Computed values

Formula; Symmetry; Case; Theory; Remark; Result; lab value
Au₉ZnGa₂; P4/mmm; -; DFT (LDA); -; "reflectivity R(λ = 589 nm) 63.68 %; real part of the complex refractive index at 589 nm 1.626; extinction coefficient at 589 nm 3.318; real part of the complex refractive index at 193 nm 1.623; extinction coefficient at 193 nm 1.690"; -
4H-germanium; -; +1.5% shear strain between [11-20] and [1-100]; DFT-PBEsol; doubtful: the k-mesh, or the interpolation on it, may be too coarse; "reflectivity R(λ = 589 nm) 49.33 %; real part of the complex refractive index at 589 nm 4.898"; unstrained Ge (Fd-3m): refractive index 4 (rounded)
Hf₂VIn; P4/mmm; -; DFT-PBEsol; -; "reflectivity R(λ = 589 nm) 53.38 %; real part of the complex refractive index at 589 nm 4.519; extinction coefficient at 589 nm 2.883; real part of the complex refractive index at 193 nm 1.108; extinction coefficient at 193 nm 2.098"; -
Hf₅Si₃; P6₃/mcm; -; DFT (LDA); -; "reflectivity R(λ = 589 nm) 52.42 %; real part of the complex refractive index at 589 nm 3.457; extinction coefficient at 589 nm 3.033; real part of the complex refractive index at 193 nm 2.085; extinction coefficient at 193 nm 2.689"; -
A7 P; R-3m; -2% biaxial strain in the (0001) plane; MS-B86bl; -; "reflectivity R(λ = 589 nm) 59.07 %; real part of the complex refractive index at 589 nm 4.876; extinction coefficient at 589 nm 3.623; real part of the complex refractive index at 193 nm 1.380; extinction coefficient at 193 nm 3.329"; unstrained P (yellow, I-43m): refractive index 2.1442 (at 589 nm, 298 K)
Pb₃Be₃S₂Se₄; Cm; -1.5% uniaxial strain along [010]; hybrid DFT (HSE06); doubtful: the k-mesh, or the interpolation on it, may be too coarse; "reflectivity R(λ = 589 nm) 27.21 %; real part of the complex refractive index at 589 nm 3.181; extinction coefficient at 589 nm 0.030"; -
Cu₆SnO₈; Fm3̄m; at 6 GPa; DFT-PBEsol; -; "reflectivity R(λ = 589 nm) 23.97 %; real part of the complex refractive index at 589 nm 2.658; extinction coefficient at 589 nm 0.777; real part of the complex refractive index at 193 nm 1.464; extinction coefficient at 193 nm 1.214"; -
Al5InN2As4; P3m1; -; DFT-PBEsol; -; "reflectivity R(λ = 589 nm) 29.82 %; real part of the complex refractive index at 589 nm 3.373; extinction coefficient at 589 nm 0.318; real part of the complex refractive index at 193 nm 1.522; extinction coefficient at 193 nm 2.553"; -
Zr₅TaSi₄; P4/m; -; mBEEF; -; "reflectivity R(λ = 589 nm) 49.47 %; real part of the complex refractive index at 589 nm 3.264; extinction coefficient at 589 nm 2.767; real part of the complex refractive index at 193 nm 2.161; extinction coefficient at 193 nm 2.429"; -
AuZn₅; F4̄3m; -; DFT-PBEsol; -; "reflectivity R(λ = 589 nm) 77.42 %; real part of the complex refractive index at 589 nm 3.105; extinction coefficient at 193 nm 1.939"; -
Ba₂ScMoO₆; Fm3̄m; -; DFT-PBEsol; -; "reflectivity R(λ = 589 nm) 12.47 %; real part of the complex refractive index at 589 nm 2.091; extinction coefficient at 589 nm 0.022; real part of the complex refractive index at 193 nm 2.481"; -
NiAuSn₄; P4/mmm; -; DFT (r2SCAN); -; "reflectivity R(λ = 589 nm) 68.88 %; real part of the complex refractive index at 589 nm 2.410; extinction coefficient at 589 nm 4.399; real part of the complex refractive index at 193 nm 0.878; extinction coefficient at 193 nm 2.157"; -
Al₂NP; R3m; -0.8% biaxial strain in the (10-10) plane; rev-vdW-DF2; -; "reflectivity R(λ = 589 nm) 25.28 %; real part of the complex refractive index at 589 nm 3.010; extinction coefficient at 589 nm 0.178; real part of the complex refractive index at 193 nm 2.163; extinction coefficient at 193 nm 2.071"; -
Ga₄PBi₃; P4̄3m; -; TASK; -; "reflectivity R(λ = 589 nm) 36.44 %; real part of the complex refractive index at 589 nm 3.259; extinction coefficient at 589 nm 1.540; real part of the complex refractive index at 193 nm 1.175; extinction coefficient at 193 nm 2.290"; -
γ-Ge3N4; Fd-3m; -2.4% biaxial strain in the (110) plane; HSE06+BSE; -; "reflectivity R(λ = 589 nm) 18.70 %; real part of the complex refractive index at 589 nm 2.523"; unstrained Ge3N4 (Fd-3m): refractive index 2.4 (Brillouin scattering combined with laser ultrasonics)
HfTiP; P6̄2m; +1% uniaxial strain along [11-20]; rMS-RPBEl; -; "reflectivity R(λ = 589 nm) 62.27 %; real part of the complex refractive index at 589 nm 2.890; extinction coefficient at 589 nm 3.938; real part of the complex refractive index at 193 nm 2.198; extinction coefficient at 193 nm 2.279"; -
Hf₂IrRhPd₂Ga₂; P4̄m2; on the lattice of Hf2IrRhCo2Ga2; DFT (r2SCAN); -; "reflectivity R(λ = 589 nm) 37.17 %; real part of the complex refractive index at 589 nm 2.678; extinction coefficient at 589 nm 1.876; real part of the complex refractive index at 193 nm 1.968; extinction coefficient at 193 nm 2.487"; -
UNi₂Si₂; I4/mmm; -; DFT-PBEsol; -; "reflectivity R(λ = 589 nm) 51.13 %; real part of the complex refractive index at 589 nm 2.952; extinction coefficient at 589 nm 2.923; real part of the complex refractive index at 193 nm 2.351; extinction coefficient at 193 nm 2.411"; -
PbSn₂ZnTe₄; Pmm2; at 1 GPa; DFT-PBEsol; -; "reflectivity R(λ = 589 nm) 68.05 %; real part of the complex refractive index at 589 nm 4.120; extinction coefficient at 589 nm 5.036; real part of the complex refractive index at 193 nm 1.244; extinction coefficient at 193 nm 2.037"; -
Ti₃Co₂NiSi₃; Amm2; -; DFT-PBEsol; -; "reflectivity R(λ = 589 nm) 55.75 %; real part of the complex refractive index at 589 nm 3.519; extinction coefficient at 589 nm 3.375; real part of the complex refractive index at 193 nm 1.949; extinction coefficient at 193 nm 2.077"; -
Sc₄FePt; P4/mmm; -; TM; -; "reflectivity R(λ = 589 nm) 49.70 %; real part of the complex refractive index at 589 nm 2.249; extinction coefficient at 589 nm 2.708; real part of the complex refractive index at 193 nm 1.253; extinction coefficient at 193 nm 2.126"; -
W₃AgO₈; C2/m; on the lattice of Cr3AgO8; DFT-PBEsol; -; "reflectivity R(λ = 589 nm) 41.01 %; real part of the complex refractive index at 589 nm 0.871; extinction coefficient at 589 nm 1.551; real part of the complex refractive index at 193 nm 2.012; extinction coefficient at 193 nm 1.060"; -
copper zinc tin sulphide; Ama2; +2.4% uniaxial strain along [100]; DFT-PBEsol; -; "reflectivity R(λ = 589 nm) 25.11 %; real part of the complex refractive index at 589 nm 2.783; extinction coefficient at 589 nm 0.745; real part of the complex refractive index at 193 nm 2.135; extinction coefficient at 193 nm 2.108"; unstrained Cu2ZnSnS4 (I-4): refractive index 1.912 (at 193.7 nm, 300 K, spectroscopic ellipsometry)
purple plague (gold dialuminide); Fm3̄m; -; DFT-PBEsol; -; "reflectivity R(λ = 589 nm) 23.29 %; real part of the complex refractive index at 589 nm 1.896; extinction coefficient at 589 nm 1.225; real part of the complex refractive index at 193 nm 0.727; extinction coefficient at 193 nm 1.998"; -
TiW₂Mn; P4/nmm; +2.4% biaxial strain in the (001) plane, other dimensions held; MGGAC; -; "reflectivity R(λ = 589 nm) 55.14 %; real part of the complex refractive index at 589 nm 4.158; extinction coefficient at 589 nm 3.236; real part of the complex refractive index at 193 nm 1.116; extinction coefficient at 193 nm 2.954"; -
Ru₂Si; P6̄2m; -; TM; -; "reflectivity R(λ = 589 nm) 63.47 %; real part of the complex refractive index at 589 nm 2.793; extinction coefficient at 589 nm 4.024; real part of the complex refractive index at 193 nm 1.811; extinction coefficient at 193 nm 1.935"; -
Ga2B2N3As; P3m1; at 6 GPa; r²SCAN+rVV10; -; "reflectivity R(λ = 589 nm) 68.27 %; real part of the complex refractive index at 589 nm 0.962; extinction coefficient at 589 nm 2.877; real part of the complex refractive index at 193 nm 1.391; extinction coefficient at 193 nm 1.868"; -
Ba₃In₂O₆; I4/mmm; -0.8% biaxial strain in the (001) plane; DFT (r2SCAN); doubtful; reflectivity R(λ = 589 nm) 16.66 %; -
Mg₃Lu₄Ga; P4/mmm; -; OFR2; -; "reflectivity R(λ = 589 nm) 57.07 %; real part of the complex refractive index at 589 nm 2.365; extinction coefficient at 589 nm 3.273; real part of the complex refractive index at 193 nm 1.213; extinction coefficient at 193 nm 2.035"; -
bismuth iridate; Fd3̄m; -; AM05; -; "reflectivity R(λ = 589 nm) 16.36 %; real part of the complex refractive index at 589 nm 2.292; extinction coefficient at 589 nm 0.353; real part of the complex refractive index at 193 nm 1.727; extinction coefficient at 193 nm 1.625"; -
GaAl₂B₂Sb₅; R3m; -; DFT (r2SCAN); -; "reflectivity R(λ = 589 nm) 38.56 %; real part of the complex refractive index at 589 nm 4.163; extinction coefficient at 589 nm 0.669; real part of the complex refractive index at 193 nm 1.012; extinction coefficient at 193 nm 2.565"; -
Co2BiSbO6; R-3; -; DFT (r2SCAN); -; "reflectivity R(λ = 589 nm) 18.25 %; real part of the complex refractive index at 589 nm 2.448; extinction coefficient at 589 nm 0.296; real part of the complex refractive index at 193 nm 1.990; extinction coefficient at 193 nm 1.397"; -